Task: estimate the LDA result for a two-dimensional structure of ZrHfN$_2$Cl$_2$.
Answer: electron affinity 4.69 eV

Q: What does PBE0@PBE give for monoclinic SnCdO$_2$ in No. 11 (pressure: 2 GPa)?
A: The calculated smallest direct gap is 2.199 eV.

Task: estimate the vdW-DF-cx result for orthorhombic Sn$_8$CuCo in No. 21.
Answer: density of states within about 0.2 eV of the Fermi level 0.512 states/eV per atom

Task: estimate the GGA-PBE result for cubic NiPt$_3$ in No. 221 (at the lattice parameters of Fe$_3$Ni).
Answer: spin polarisation near the Fermi level -27.53 % and largest spin moment on one atom 0.371 μB

Experiment gives CoP (Pnma) a volume of 11.66 Å³/atom (diffraction).
Q: What does AM05 give for hexagonal CoP (cobalt monophosphide) in No. 194?
A: The volume is 11.6 Å³/atom.

Q: What does GGA-PBEsol give for orthorhombic TiZr$_2$HfO$_8$ in No. 35 ((001) biaxial strain, ε$_∥$ = -4.5%, ε$_⊥$ = 0) (remark: doubtful)?
A: The mean electron mass is 1.20 m_e.

Q: What does SevenNet-0 (machine-learned potential) give for tetragonal Ti$_2$PbSrO$_6$ in No. 107?
A: The bulk modulus is 66 GPa.

Q: What does r²SCAN give for tetragonal GeSc$_2$Se$_2$Te$_2$ in No. 119 ((001)-plane biaxial strain: +2%)?
A: The lattice constant a is 5.899 Å, the lattice constant c is 10.91 Å, the density is 5.036 g/cm³, the mean distance to the nearest neighbour is 2.762 Å, the shortest distance from Te to its first shell of neighbours is 2.853 Å and the longest distance from Te to its first shell of neighbours is 2.952 Å.